Computed values

When Cs$_3$Bi$_2$I$_6$Cl$_3$ (P-3m1) is calculated with r2SCAN+D4, the unit cell dimension a is 8.291 Å and the unit-cell parameter c is 10.026 Å. When it is measured, a = 8.244, c = 10.034 Å (trigonal layered <111> halide perovskite, 300 K, synchrotron powder XRD refinement).

We ran r2SCAN+rVV10 on akimotoite (MgSiO$_3$) and found that its unit cell dimension a is 4.724 Å and its unit-cell parameter c is 13.521 Å. Experimentally, it has a = 4.72, c = 13.52 Å (ilmenite).

We ran DFT-PBE on Cu4O3 (I41/amd) and found that its mean atomic volume is 12.3 Å^3/atom. As measured, it has a volume of 12.09 Å³/atom (diffraction).

When H-phase Ti$_2$CS is calculated with RPBE, the bulk modulus B is 168 GPa. Experiment gives Ti2CS (P63/mmc) a bulk modulus of 191 GPa (MAX phase).